1. ZnTa2O6 (P42/mnm), +1.5% uniaxial strain along [001]: r²SCAN calculated band-gap energy 3.35 eV; vs experiment: unstrained ZnTa2O6 (Pbcn): band gap = 4.36 eV
2. CsLiTeCl6 (P312), under 2 GPa: r²SCAN calculated band-gap energy 3.27 eV
3. Lu2ScInGaN5 (Imm2): HSE06 calculated band-gap energy 2.23 eV
4. Al3As2Sb (P3m1): RS-DDH calculated band-gap energy 1.28 eV
5. Sr3PBr3 (Pm-3m): PBEsol+D3(BJ)-ATM calculated band-gap energy 1.28 eV
6. CdRhNiHg (F-43m): PBEsol calculated band-gap energy 0.00 eV
7. YFCl2 (P63/mmc), at the lattice parameters of YFBr2: HSE06+D3 calculated band-gap energy 6.11 eV
8. NaKInGaF6 (F-43m): DD-r2SCANH calculated band-gap energy 6.91 eV
9. Na2LiInBr6 (R3): HSE06 calculated band-gap energy 4.10 eV
10. Ti3ZrC2As2 (P3m1), at the lattice parameters of Ti3TaC2As2: HSE06 calculated band-gap energy 0.00 eV
11. Sr2MgP2 (Cmc21): HSE06 calculated band-gap energy 1.99 eV
12. TlHgFCl2 (P21/m): HSE06 calculated band-gap energy 3.36 eV
13. In2Ga2AlSb5 (Imm2): r²SCAN calculated band-gap energy 0.37 eV
14. LaZnGe (Imma): HSE06 calculated band-gap energy 0.00 eV
15. anatase TiO2 (I41/amd), +1.5% uniaxial strain along [100]: HLE17 calculated band-gap energy 2.13 eV; vs experiment: unstrained TiO2 (anatase, I41/amd): band gap = 3.21 eV (indirect)
16. BaCa2SrNb2O9 (P-3m1): DD-RSH-CAM calculated band-gap energy 6.16 eV
17. GaS (gallium(II) sulfide) (R-3m), strained +1.12% in shear between [1-100] and [0001]: r2SCAN+rVV10 calculated band-gap energy 1.92 eV; vs experiment: GaS (3-layer polytype, R-3m): band gap = 2.55 eV (film, room-temperature photoluminescence)
18. Hf3TaC4 (P4/mmm): HSE06 calculated band-gap energy 0.00 eV
19. Ba2FeLi (R3m): HSE06 (remark: not the ground state; doubtful: the run may have ended in a false, metastable or unconverged electronic or spin state) calculated band-gap energy 0.00 eV
20. MnCr7 (I4/mmm): r²SCAN (remark: doubtful) calculated band-gap energy 0.00 eV
21. ordered Cd0.2Zn0.8O (I-4m2): evGW0@r2SCAN calculated band-gap energy 1.89 eV
22. Al4NPAs2 (Pm): r²SCAN calculated band-gap energy 0.16 eV
23. graphite (carbon) (P63/mmc), +2% uniaxial deformation along [1-100], cell otherwise fixed: HSE06 calculated band-gap energy 0.00 eV; vs experiment: unstrained C (graphite, P63/mmc): band gap = 0.0 eV (0 K)
24. LiHg2AlSe4 (I-4), under biaxial strain of +2% in the (110) plane: HSE06 calculated band-gap energy 1.66 eV